We ran DFT-PBEsol on calcium dioxide (space group I4/mmm) and found that its calculated smallest direct gap is 3.017 eV.
As measured, unstrained ZnSe (zincblende, F-43m) has a hole mass of 0.6 m_e. When wurtzite zinc monoselenide (space group P6$_{3}$mc) (-1.5% [1-100] uniaxial strain) is calculated with MGGAC, the hole mass (harmonic mean over directions) is 0.464 m_e.
When UMn2Ge2 (I4/mmm) is measured, the volume is 17.12 Å³/atom (diffraction). When UMn$_{2}$Ge$_{2}$ (space group I4/mmm) is calculated with DFT (LDA), the volume is 15.3 Å³ per atom.
When Zn$_{5}$HgSiO$_{8}$ (space group Immm) is calculated with SevenNet-0 (machine-learned potential), the formation energy is -1.39 eV per atom.
When AgAl2Se4 (space group P-42m) is calculated with DFT-r2SCAN, the volume is 25.4 Å³ per atom.
When SnGe (space group P63/mmc) is calculated with PET-OMAD-S (machine-learned potential), the volume is 23.6 Å³ per atom.
When BaAg2HfSe4 (space group I222) is calculated with PET-OMAD-S (machine-learned potential), the shear modulus (Hill average) is 9.40 GPa, the Young's modulus (Hill average) is 25.89 GPa, the Poisson's ratio (Hill average) is 0.378, the longitudinal speed of sound in a polycrystal is 2.706 km/s, the transverse speed of sound in a polycrystal is 1.200 km/s and the elastic Debye temperature is 134.5 K.
We ran DFT-r2SCAN on TiMoTaC$_{3}$ (space group P3m1) (12 GPa) and found that its change in volume is -3.518 %.
When delafossite AgInO2 (space group R-3m) (-1% biaxial strain in the (11-20) plane) is calculated with GAM, the energy relative to the unstrained cell is 2.355 meV/atom and the mean in-plane stress, positive in tension is -2.200 GPa.
When Ge$_{3}$Si$_{4}$C$_{3}$ (space group R3m) (+4.5% strain along the [11-20] axis, no transverse cell relaxation) is calculated with DFT-PBEsol, the density of states within about 0.2 eV of the Fermi level is 0.171 states/eV per atom, the energy relative to the unstrained cell is 15.04 meV/atom and the uniaxial stress, positive in tension is 7.194 GPa.
When BiCaPSr<sub>2</sub> (space group #123) (P = 3 GPa) is calculated with DFT (LDA), the volume is 31.3 Å³ per atom.
We ran vdW-DF-C09 on NbNi (space group Pmma) (+2.4% [001] uniaxial strain) and found that its calculated band gap is 0.00 eV.
In the lab, Xe (solid) shows a band gap of 9.28 eV (Wannier exciton series limit, exciton absorption spectra). We ran DD-r2SCANH on xenon (space group P6$_{3}$/mmc) and found that its calculated band gap is 10.06 eV.
When TiRuRhAl (space group F-43m) is calculated with DFT-PBEsol, the volume is 13.6 Å³ per atom.
When InGeSb (space group Cm) is calculated with PET-OMat-S (machine-learned potential), the bulk modulus is 41 GPa.
When In$_{2}$Ga$_{3}$N$_{5}$ (space group R3m) is calculated with DFT-PBEsol (remark: doubtful: the gap is so narrow that the bands may be inverted), the hole mass (harmonic mean over directions) is 0.159 m_e.
We ran HSE12s on Pd$_{5}$Pt (space group P-62m) and found that its density of states within about 0.2 eV of the Fermi level is 1.406 states/eV per atom.
We ran DFT-HSE06 on MgHf$_{2}$N (space group C2/m) (remark: doubtful: it includes the strain energy of another functional's geometry) and found that its formation energy is -0.94 eV per atom.
We ran rSCAN on Ti5Al3 (space group Cmmm) and found that its density of states within about 0.2 eV of the Fermi level is 0.790 states/eV per atom.
When C$_{10}$H$_{5}$FN$_{2}$ (space group P-1) (1.5 GPa) is calculated with r2SCAN+D3(BJ), the lowest optical phonon at the zone centre (negative if imaginary) is 54.16 cm⁻¹.
When C$_{17}$H$_{10}$N$_{5}$O$_{8}$Se$_{4}$ (space group P-1) (lattice parameters set to C$_{17}$H$_{10}$N$_{5}$O$_{8}$S$_{4}$ values) is calculated with rMS-RPBEl (remark: doubtful), the electron effective mass is 5.83 electron masses.
We ran r2SCAN+D3(BJ) on TeO$_{2}$F$_{2}$ (space group P4/mmm) (remark: doubtful: two programs disagree under rev-vdW-DF2) and found that its lattice constant c is 6.366 Å.
Measurements on C23H6F10O2S2 (P-1) find a = 8.852, b = 9.699, c = 13.129 Å (293 K, X-ray diffraction, on the paper's own axes). We ran rVV10 on C$_{23}$H$_{6}$F$_{10}$O$_{2}$S$_{2}$ (space group P-1) and found that its lattice constant a is 8.793 Å, its lattice constant b is 9.435 Å, its lattice constant c is 12.84 Å, its density is 1.936 g/cm³, its mean distance to the nearest neighbour is 1.324 Å and its shortest distance from F to its first shell of neighbours is 1.352 Å.
We ran DFT (LDA) on ZrTiCoIn (space group P4mm) and found that its formation energy is -0.33 eV per atom.
When RbSc$_{2}$TlSe$_{4}$ (space group P-6m2) is calculated with DFT-HSE06, the calculated band gap is 1.92 eV.
When Pb$_{4}$CuSe$_{2}$Te$_{3}$ (space group I4mm) is calculated with PET-OMat-S (machine-learned potential) (remark: without LO-TO splitting), the highest zone-center phonon is 145 cm⁻¹.
When NiAu$_{5}$ (space group C2/m) is calculated with EAM (force field) (remark: doubtful: it relaxed to a cell whose proportions differ from the given one's by over 8%; without LO-TO splitting), the highest zone-center phonon is 168 cm⁻¹.
When Co$_{3}$AgAu$_{3}$ (space group I4mm) is calculated with DFT-PBEsol, the volume is 14.2 Å³ per atom.
When FeNb2S6 (space group Cm) is calculated with r2SCAN+D3(BJ) (remark: doubtful), the electron effective mass is 0.52 electron masses.
When GeClBr (space group C2/m) (6 GPa) is calculated with DSH, the calculated smallest direct gap is 3.108 eV.
When Ni3As2Te2 (space group C2/m) is calculated with PET-OMat-S (machine-learned potential), the shear modulus (Hill average) is 38.91 GPa, the Young's modulus (Hill average) is 102.5 GPa, the Poisson's ratio (Hill average) is 0.317, the longitudinal speed of sound in a polycrystal is 4.345 km/s, the transverse speed of sound in a polycrystal is 2.250 km/s and the elastic Debye temperature is 286.5 K.
We ran DFT-PBEsol on Ba$_{3}$Mn$_{2}$FeO$_{9}$ (space group P3m1) (+1.5% (0001) biaxial strain, out-of-plane dimension fixed) and found that its density of states within about 0.4 eV of the Fermi level is 0.423 states/eV per atom, its spin polarisation near the Fermi level is 31.83 %, its largest spin moment on one atom is 3.159 μB, its energy relative to the unstrained cell is 5.005 meV/atom and its mean in-plane stress, positive in tension is 4.620 GPa.